Simulation summary

compound & symmetry & system & method & remark & result & measured \\
\hline
GeSi3 & Cm & -2% uniaxial strain along [001] & PBE0 & - & calculated band gap 1.58 eV & - \\
TaVO5 & #31 & - & PBEsol+U & - & hole mass (harmonic mean over directions) 2.237 m_e & - \\
AgCr11O17 & #160 & - & PBE+U & - & lattice constant a 5.969 Å; lattice constant c 35.85 Å & - \\
Ba2ScNbO6 & #123 & -0.5% strain applied along the [110] axis & r2SCAN meta-GGA & - & energy relative to the unstrained cell 0.339 meV/atom; uniaxial stress, positive in tension -1.304 GPa & - \\
anatase TiO2 & - & - & PBE0 & - & calculated band gap 4.29 eV & band gap 3.2 eV (anatase) \\
NiCu2Zn & #123 & - & RPBE & - & density of states within about 0.2 eV of the Fermi level 0.307 states/eV per atom; mean Fermi velocity 5.966 10⁵ m/s & - \\
Ruddlesden-Popper Sr2ZrO4 & I4/mmm & -1.6% uniaxial strain along [001] & PET-OMAD-S (machine-learned potential) & - & volume 15.1 Å³ per atom & - \\
stannite Cu2HgGeS4 & #121 & ε_biax = +2.25% in the (001) plane, all other strains zero & r2SCAN meta-GGA & - & mean distance to the nearest neighbour 2.335 Å; shortest distance from Hg to its first shell of neighbours 2.613 Å; longest distance from Hg to its first shell of neighbours 2.613 Å & - \\
WMoS4 & - & sheet, +2.25% in-plane biaxial strain & DFT-LDA & - & energy relative to the unstrained cell 15.26 meV/atom; mean in-plane stress, positive in tension 3.805 N/m & - \\
CaMnSi & P4/nmm & - & DFT (PBEsol) & - & density of states within about 0.2 eV of the Fermi level 0.754 states/eV per atom; spin polarisation near the Fermi level -3.23 %; largest spin moment on one atom 1.929 μB & ordered moment 3.3 μB (for Mn, roughly, by neutron diffraction) \\
Sn3Sb2Te6 & #12 & - & DFT (PBE) & doubtful: it includes the strain energy of another functional's geometry & formation energy -0.14 eV per atom & - \\
γ-Nb4N3 & - & under biaxial strain of +1% in the (001) plane & SevenNet-0 (machine-learned potential) & - & volume 12.4 Å³ per atom & - \\
Ni8GeSi7 & #6 & under biaxial strain of -1.5% in the (100) plane & r2SCAN meta-GGA & - & longest distance from Ni to its first shell of neighbours 2.809 Å; strain normal to the (100) plane 1.354 % & - \\
YI3 & - & sheet & DFT (PBE) & - & electron effective mass 1.36 electron masses & - \\
Eu2HgIn & #225 & - & DFT (PBE) & doubtful & density of states within about 0.2 eV of the Fermi level 1.559 states/eV per atom; spin polarisation near the Fermi level 55.00 % & - \\
Y2Fe2AlSb & #38 & - & DFT (PBEsol) & - & formation energy -0.34 eV per atom & - \\